Task: estimate the r²SCAN result for CoAs2O6 (space group P-31m).
Answer: K0 172 GPa

Task: estimate the r²SCAN result for HP3-silicon disulfide.
Answer: K0 30 GPa

Q: What does r²SCAN give for Rh3Cu2 (space group R-3m)?
A: The K0 is 226 GPa.

Q: What does r²SCAN give for silver chromate (space group Pnma)?
A: The K0 is 66 GPa.
As measured, it has a bulk modulus of 52 GPa (powder, 295 K, X-ray diffraction in a diamond-anvil cell to 3.5 GPa).

Task: estimate the r²SCAN result for HfY4N4 (space group R-3m).
Answer: K0 139 GPa

Task: estimate the r²SCAN result for orthorhombic CaZrO3 (space group Pnma).
Answer: K0 163 GPa
In the lab, CaZrO3 (Pnma) shows a bulk modulus of 154 GPa.

Task: estimate the r2SCAN+rVV10 result for lead zirconate (space group R-3).
Answer: K0 51 GPa
As measured, PbZrO3 (Pbam) has a bulk modulus of 102 GPa.

Task: estimate the r2SCAN+rVV10 result for strontium disilicide (space group P-3m1).
Answer: K0 62 GPa
Experimentally, SrSi2 (SrSi2 type, P4332) has a bulk modulus of 50.3 GPa.